Simulation summary

With r2SCAN+rVV10, we obtain for tetragonal ordered Hg0.5Zn0.5O (I-4m2, No. 119) an average volume per atom of 16 A^3/atom. Calculations on monoclinic Ag2TiO3 (C2/c, No. 15) with r2SCAN+U yield an average volume per atom of 13 A^3/atom. Experimentally, it has a volume of 13.18 Å³/atom (diffraction). Calculations on hexagonal Zr5Al2B8 (P-6m2, No. 187) with r2SCAN yield an average volume per atom of 12 A^3/atom. With r2SCAN, we obtain for tetragonal SmNiBC (P4/nmm, No. 129) an average volume per atom of 13 A^3/atom. With r2SCAN, we obtain for rhombohedral Ga2Al5 (R-3m, No. 166) an average volume per atom of 16 A^3/atom. With r2SCAN+U, we obtain for monoclinic Ag2CuO4 (Pc, No. 7) an average volume per atom of 12 A^3/atom. With r2SCAN+rVV10, we obtain for trigonal K2Pd3PtSe6 (P-3m1, No. 164) an average volume per atom of 25 A^3/atom. Calculations on monoclinic RbCrTiV2O8 (Cm, No. 8) with r2SCAN yield an average volume per atom of 11 A^3/atom. Calculations on orthorhombic Fe2CoRh (Pmma, No. 51) with r2SCAN yield an average volume per atom of 12 A^3/atom. With r2SCAN+rVV10, we obtain for Ba2CdTe4 (Pc) an average volume per atom of 36 A^3/atom. With r2SCAN+rVV10, we obtain for trigonal ScSnSe3 (P-31m, No. 162) an average volume per atom of 27 A^3/atom. Calculations on hexagonal NbMoN2 (P-6m2, No. 187) with r2SCAN yield an average volume per atom of 10 A^3/atom.